DFT results

formula & space group & system & measured & theory & remark & result \\
\hline
Zr4Zn3Ga11 & Pmmm & - & - & PBE & - & magnetization M 0.00 μB/atom \\
magnesium titanium niobium nitride Mg$_3$Ti$_4$Nb$_2$N$_9$ & I4$_1$/a, #88 & - & - & r2SCAN & - & magnetization M 0.00 μB/atom \\
Sc$_2$Be$_2$C$_2$O & R$\bar{3}$m, #166 & - & - & r2SCAN & - & magnetization M 0.00 μB/atom \\
tetragonal Ag2 Ho1 Si2 & I4/mmm & - & - & PBEsol & - & mean atomic volume 17.7 Å^3/atom \\
copper nickel oxide CuNi$_2$O$_3$ & C2, #5 & - & - & r²SCAN+U & - & formation energy from the elements -1.07 eV per atom \\
strontium gallium hydride SrGa$_2$H$_2$ & P$\bar{3}$m1, #164 & - & - & r2SCAN & - & elastic shear modulus 46.6 GPa; Young's modulus 107 GPa \\
lithium molybdenum oxide LiMo$_2$O$_4$ & Imma, #74 & - & - & r²SCAN+U & - & calculated E$_g$^dir 1.53 eV \\
Fe2P-type BaCl$_2$ & - & - & BaCl2 (Fm-3m): volume 32.95 Å³/atom (diffraction) & r²SCAN+rVV10 & - & mean atomic volume 28.8 Å^3/atom \\
uranium molybdenum phosphide UMo$_{13}$P$_9$ & P$\bar{6}$m2, #187 & - & - & r2SCAN & the magnetic order is undecided & magnetization M 0.08 μB/atom \\
tantalum vanadium oxide TaVO$_5$ & Cmcm, #63 & - & TaVO5 (Pnma): volume 16.19 Å³/atom (diffraction) & r2SCAN & - & mean atomic volume 16.7 Å^3/atom \\
LuCoAl intermetallic & Pnma, #62 & - & - & r2SCAN & - & formation energy from the elements -0.40 eV per atom \\
barium copper scandium selenide BaCuScSe$_3$ & Cmcm, #63 & - & - & HSE06 & - & calculated VBM–CBM gap 1.46 eV \\
lutetium yttrium chloride LuYCl$_6$ & C2, #5 & - & - & PBE & - & mean atomic volume 35.2 Å^3/atom \\
Ta$_2$O$_3$Cl$_3$ & P4/mmm, #123 & start: HSE06 & - & G₀W₀@HSE06 & - & smallest direct quasiparticle gap from G0W0 on top of HSE06 3.02 eV; minimum direct gap minus fundamental gap (G0W0 on HSE06) 0.08 eV \\
zinc tin selenide Zn$_2$SnSe$_4$ & I$\bar{4}$2m, #121 & - & - & HSE06 & - & calculated VBM–CBM gap 2.06 eV \\
beryllium boride BeB$_2$ & F$\bar{4}$3m, #216 & - & BeB2 (hexagonal, P6/mmm): density 2.42 g/cm³ (theoretical density) & r²SCAN+rVV10 & - & mass density 2.55 g/cm³; energy above the lowest-energy combination of other phases 91 meV/atom; cohesive energy 5.51 eV per atom \\
K$_3$AuPb$_4$ intermetallic & Pmmn, #59 & - & - & HSE06 & - & calculated E$_g$^dir 0.48 eV \\
potassium mercury tin selenide K$_2$HgSnSe$_4$ & I$\bar{4}$2m, #121 & - & - & HSE06 & - & calculated E$_g$^dir 2.47 eV \\
Ge$_2$Sb$_2$Te$_5$ & P3m1, #156 & - & Ge2Sb2Te5 (amorphous): optical gap 0.7 eV (approximate) & HSE06 & - & calculated VBM–CBM gap 0.33 eV \\
monoclinic As1 Br2 Cl1 Cs6 & P2$_1$/c & - & - & r²SCAN+rVV10 & - & magnetization M 0.00 μB/atom \\
CaCu2O3 & Pmmn & - & - & r2SCAN & - & mass density 4.89 g/cm³; energy above the lowest-energy combination of other phases 30 meV/atom; cohesive energy 4.63 eV per atom \\
Eu2PF2 & P-3m1 & - & - & r2SCAN & - & mean atomic volume 19.8 Å^3/atom \\
sodium lithium sulfide NaLiS & P4/nmm, #129 & - & - & HSE06 & - & calculated E$_g$^dir 4.21 eV \\
tantalum aluminum germanide Ta$_6$AlGe & C2, #5 & - & - & PBE & - & mass density 13.91 g/cm³; energy above the lowest-energy combination of other phases 61 meV/atom; cohesive energy 7.17 eV per atom; density of states at the Fermi level 0.73 per eV per atom \\